DFT results

Pd2Te (P6_3/mmc) by PET-MAD-S 1.6 (machine-learned potential) => volume 19.7 A^3/atom
Cs3AuGe4 (Pmmn), -1.2% biaxial strain in the (001) plane by r2SCAN => volume 36.0 A^3/atom [observed: unstrained Cs3AuGe4 (Pmmn): volume 35.69 Å³/atom (diffraction)]
Ag4Fe2Sn2Se7S (Pm) by PBEsol => volume 24.8 A^3/atom
Ga2Al4AsP5 (P3m1) by PET-OMAD-S (machine-learned potential) => volume 20.7 A^3/atom
Pb2ZrSnO6 (Pm), +1.5% biaxial strain in the (001) plane by SevenNet-l3i5 (machine-learned potential) => volume 15.1 A^3/atom
Rb2PdH6 (Fm-3m) by SOGGA => volume 16.6 A^3/atom
W2SeTe3 (Pm) by r2SCAN+D3(BJ) => volume 25.3 A^3/atom
Zn2HgS2Te (I-4m2), at a pressure of 3 GPa by MACE-MPA-0+D3(BJ) (machine-learned potential) => volume 23.4 A^3/atom
ordered GaBr1.5I1.5 (P-6), at a pressure of 3 GPa by rev-vdW-DF2 => volume 31.0 A^3/atom
C18H12N4 (P-1), +1.5% biaxial strain in the (001) plane by rVV10 => volume 10.6 A^3/atom [observed: unstrained C18H12N4 (P-1): volume 11.19 Å³/atom (295 K, diffraction)]
bcc Ar (Im-3m), at 6 GPa by HSE06+D3 => volume 25.4 A^3/atom
MoRu6Co (Cmm2), +1.6% uniaxial strain along [010] by r2SCAN => volume 13.5 A^3/atom